First-principles data

K2ZnH4 (P21/m) | r2SCAN+rVV10 | magnetic moment: 0.0 μB per atom
GaAs with 10^20.7 zinc dopant atoms per cubic centimetre, synthesized at 1000 °C with the anion share set to 0.75 | VASP (PBEsol with hybrid band edges) | log10 of the hole concentration in cm⁻³: 20.36 | acceptor ionization energy: 0.0223 eV | dopant supersaturation: 0.0481 eV
Ni₆Si₂B (P-62m) | DFT-r2SCAN | mass density: 7.74 g/cc | energy relative to competing phases: -16 meV per atom | crystal binding energy relative to isolated atoms: 5.27 eV per atom | D(E_F): 0.41 per eV per atom
10^18 cm⁻³ Ga-doped Si after growth at 700 °C in 10^−2.5 bar of hydrogen followed by an anneal at 400 °C | VASP (PBEsol with hybrid band edges) (remark: an upper limit) | log10 of the compensating charge density in e/cm³: 12
PtGaSi (F-43m) | DFT-r2SCAN | magnetic moment: 0.0 μB per atom
Hf₂Nb₃Ge₄ (Pnma) | DFT-r2SCAN | mass density: 9.87 g/cc | energy relative to competing phases: -50 meV per atom | crystal binding energy relative to isolated atoms: 5.98 eV per atom | D(E_F): 0.40 per eV per atom
half-Heusler MgCuBi | DFT-r2SCAN | mass density: 7.66 g/cc | energy relative to competing phases: 29 meV per atom | crystal binding energy relative to isolated atoms: 2.78 eV per atom | D(E_F): 0.15 per eV per atom
Ce₂Os (I4/mmm) | DFT-PBE | mass density: 12.14 g/cc | energy relative to competing phases: 56 meV per atom | crystal binding energy relative to isolated atoms: 5.84 eV per atom | D(E_F): 1.56 per eV per atom
ZnTe with 10^20.5 silver dopant atoms per cubic centimetre, synthesized at 1000 °C with the anion share set to 1 | VASP (PBEsol with hybrid band edges) | log10 of the hole concentration in cm⁻³: 19.50 | decimal logarithm of the solubility in atoms per cubic centimetre: 20.29 | dopant supersaturation: 0.0339 eV
Cs3NaMo2O8 (P-3m1) | DFT-r2SCAN | energy of the self-trapped hole level above the valence band maximum: 2.81 eV | self-trapping energy for holes: 0.99 eV
aluminum oxide chloride (AlOCl) (Pmmn), (001)-oriented surface | band alignment in G0W0 (on r2SCAN's bands) | ionization energy (G0W0): 10.22 eV | EA (G0W0, most stable surface): 1.05 eV
LiCu (Pm-3m) | r2SCAN+rVV10 | E_form: 0.1 eV per atom
(0001)-oriented LaNi₂ surface (P6/mmm), no spin | DFT-PBE | work function φ: 2.1 eV
(101)-oriented Rh₂Ge surface (Pnma) | DFT-r2SCAN | specific surface energy: 1.9 J/m^2
Pt overlayer on Ru(0001) at a temperature of 160 °C and a pressure of 10000 Pa | RPBE | minimum exchange energy with the second layer: 0.93 eV | activation energy for O + H: 0.73 eV | OH + H reaction barrier: 0.31 eV
Ba₃MgS₃Cl₂ (P6₃/mcm) | DFT-r2SCAN | computed band gap: 3.6 eV
ThPtGe3 (I4mm), (110) surface | r2SCAN+rVV10 | specific surface energy: 1.1 J/m^2
calcium aluminum silicon nitride (CaAlSiN₃) (Cc) | an estimate of Ce³⁺'s light (PBEsol ΔSCF and a learned potential's force constants) | predicted Stokes shift ΔS of the Ce³⁺ activator: 0.32 eV | estimated bandwidth of each component of the Ce³⁺ emission doublet at 300 K: 232 meV
type-B CoSi₂/Si interface at a doping concentration of 1.9 × 10²⁰ cm⁻³ | Our DFT code (LDA) | work of separation: 3.24 J/m^2 | depth of the Fermi level E_F inside the slab's energy bands: 0.00 eV | common logarithm of the n-contact specific contact resistance: -8.72 Ω cm² | log₁₀ of the contact resistivity for p-type doping: -8.90 Ω cm²
(21-30)-oriented WC-type zirconium monotelluride surface | r2SCAN+rVV10 | specific surface energy: 1.4 J/m^2
yttrium sulfide fluoride (YSF) (P-3m1) | DFT-r2SCAN | magnetic moment: 0.0 μB per atom
germanium in the (001) face of silicon at +2 percent strain with the antimony chemical potential set to Δμ = −0.65 eV | DFT-r2SCAN | surface free energy γ_s: 0.952 J/m^2 | potential at the clearing threshold: -1.12 eV | distance in chemical potential to a phase boundary: 0.44 eV | E_seg: -0.0504 eV
antifluorite dipotassium selenide, K vacancy defect | the study of a defect (r2SCAN+rVV10, against HSE06's band edges, with one trapped carrier's self-interaction removed) | formation energy of the defect with the Fermi level at mid-gap, under growth conditions that favour it: 0.78 eV
ThRu₂As₂ (I4/mmm) | DFT-r2SCAN | volume: 18 Å3/atom
InAs with 47% GaAs, doped with 10^18.45 cm⁻³ Cd, grown at 600 °C with anion share 0.2 and 10^−1 bar of hydrogen, annealed at 400 °C | VASP (PBEsol) (remark: an upper limit) | log10 of the compensating charge density in e/cm³: 12
Li4PtIn (P6/mmm), (21-30) surface | DFT-r2SCAN | specific surface energy: 0.8 J/m^2
SnSe with 10^19.6 sodium dopant atoms per cubic centimetre, synthesized at 700 °C with the anion share set to 1 | VASP (PBEsol) | log10 of the hole concentration in cm⁻³: 20.50 | log10 of the compensating charge density in e/cm³: 15.72 | decimal logarithm of the solubility in atoms per cubic centimetre: 20.87 | dopant supersaturation: -0.412 eV
CeTa₃ (Pm-3m) | DFT-PBE | E_form: 0.6 eV per atom
thorium(IV) chloride (ThCl₄) (I4₁/a) | r2SCAN+rVV10 | E_form: -2.6 eV per atom; vs experiment: formation enthalpy = -1186.8 kJ/mol (tetragonal, 298 K)
Nd2NiAs2 (P-4m2) | DFT-PBE | E_form: -1.1 eV per atom
AlPO4 (Cmcm) | DD-r2SCANH | DD-r2SCANH minimum direct gap minus fundamental gap: 0.10 eV
Rb₂GeSe₃ (C2/m), As on the Se site | the study of a defect (r2SCAN+rVV10, against HSE06's band edges) | formation energy of the defect with the Fermi level at mid-gap, under growth conditions that favour it: 1.07 eV